DFT results

ordered Hg0.5Zn0.5S (Cm, #8) (+1.5% biaxial strain parallel to (010)) was studied in PBE0@PBE, where its calculated band-gap energy equals 1.98 eV.
Hg3S2Te (I-4m2, #119) (at the lattice parameters of Cd3S2Te) was studied in PBE, where its calculated band-gap energy equals 0.00 eV.
Within HSE06@PBE, SnGeSi2O8 (C2, #5) is found to have a calculated band-gap energy of 5.15 eV.
Within HSE06@PBE, MgSnO2 (P4mm) is found to have a calculated band-gap energy of 2.79 eV.
Within rVV10, HfZrO4 (Pc) (-1% biaxial strain in the (001) plane) is found to have a calculated band-gap energy of 3.91 eV.
Within PBE, Ti2PtAl5 (P2, #3) is found to have a calculated band-gap energy of 0.00 eV.
Mg5Cd2O7 (R-3m) was studied in PBEsol, where its calculated band-gap energy equals 2.16 eV.
As measured, GaP (F-43m) has a band gap of 2.24 eV (300 K). GaP (R-3m) was studied in rVV10, where its calculated band-gap energy equals 0.76 eV.
Within PBEsol, MgCdZn2Se4 (Pm, #6) is found to have a calculated band-gap energy of 1.07 eV.
Experimentally, unstrained ZrO2 (P21/c) has a band gap of 5.5 eV. ferroelectric orthorhombic ZrO2 (+2% biaxial strain parallel to (100)) was studied in PBEsol, where its calculated band-gap energy equals 3.66 eV.
When Si3N4 (amorphous) is measured, the band gap is 5.0 eV (stoichiometric). beta-Si3N4 was studied in PW91, where its calculated band-gap energy equals 4.33 eV.
Within SCAN, Pt2Pd3Ge2Sn3 (P3m1, #156) is found to have a calculated band-gap energy of 0.00 eV.
Sc2GaAlN4 (Imm2, #44) was studied in PBEsol, where its calculated band-gap energy equals 0.65 eV.
Hg3Bi2 (P-3m1, #164) was studied in PBEsol, where its calculated band-gap energy equals 0.00 eV.
In2Al5As7 (I-4m2) (-3% biaxial strain in the (110) plane) was studied in RPBE, where its calculated band-gap energy equals 1.18 eV.
In the lab, HfSe2 (P-3m1) shows a band gap of 1.13 eV (n-type). Within HSE06, CdI2-type HfSe2 is found to have a calculated band-gap energy of 0.90 eV.
An isolated sheet of SnSiS2Se2 (both in-plane lattice constants changed by +3%) was studied in HSE06@PBE, where its calculated band-gap energy equals 1.02 eV.
cubic CsSnBr3 was studied in PBE+D3(BJ), where its calculated band-gap energy equals 0.47 eV.
Sr2HfRuO6 (P4/mmm, #123) was studied in PBEsol (remark: not the ground state), where its calculated band-gap energy equals 0.00 eV.
Within PBEsol, ordered Hf0.75Zr0.25O2 (P-4m2, #115) is found to have a calculated band-gap energy of 4.39 eV.
Within PBE, Al2PAs (R3m) (+1.5% uniaxial strain along [0001]) is found to have a calculated band-gap energy of 1.36 eV.
Experimentally, HgTe (F-43m) has a band gap of 0 eV (a semimetal, at an unstated temperature). HgTe (P3_221, #154) was studied in GW (G₀W₀@LDA), where its calculated band-gap energy equals 0.68 eV.
As measured, unstrained InP (zincblende, F-43m) has a band gap of 1.41 eV (0 K). zinc-blende InP (F-43m) (-0.5% uniaxial strain along [110]) was studied in GW (G₀W₀@PBE), where its calculated band-gap energy equals 1.27 eV.
Within HSE06@PBE, InGa5P5As (P3m1, #156) is found to have a calculated band-gap energy of 1.50 eV.